Calculated properties

r2SCAN+U gives Fe2Mo3O12 [R-3] a volume of 17.1 Å³ per atom.

r2SCAN meta-GGA predicts that Al2V4O13 [P-1] has a volume of 12.5 Å³ per atom.

r2SCAN meta-GGA predicts that Fe3Ga2Te2 [R-3m] (no spin) has a volume of 17.3 Å³ per atom.

r2SCAN+rVV10 gives RbFeSe2 [C2/c] a volume of 29.0 Å³ per atom.

r2SCAN+rVV10 predicts that Ga2Al2GeSb2Te [P222] has a volume of 27.6 Å³ per atom.

r2SCAN+rVV10 gives GeS2 [R-3m] a volume of 24.4 Å³ per atom. Experimentally, GeS2 (I-42d) has a volume of 22.88 Å³/atom (diffraction).

r2SCANh gives Ca8PtGe15O40 [Pm] a volume of 10.8 Å³ per atom.

r2SCAN+rVV10 predicts that Cr2HfO8 [P-1] has a volume of 14.6 Å³ per atom.

r2SCAN+D4 gives Pt2B [P-3m1] a volume of 13.1 Å³ per atom.

PBE0 predicts that Ba23Sr6CuO30 [P1] has a volume of 20.2 Å³ per atom.

HSE06 hybrid DFT gives ZnSO4 [I-4] a volume of 15.9 Å³ per atom. When ZnSO4 (Pnma) is measured, the volume is 11.55 Å³/atom (diffraction).

r2SCANh gives Sr2MnGe3(PO4)6 [P-1] a volume of 12.0 Å³ per atom.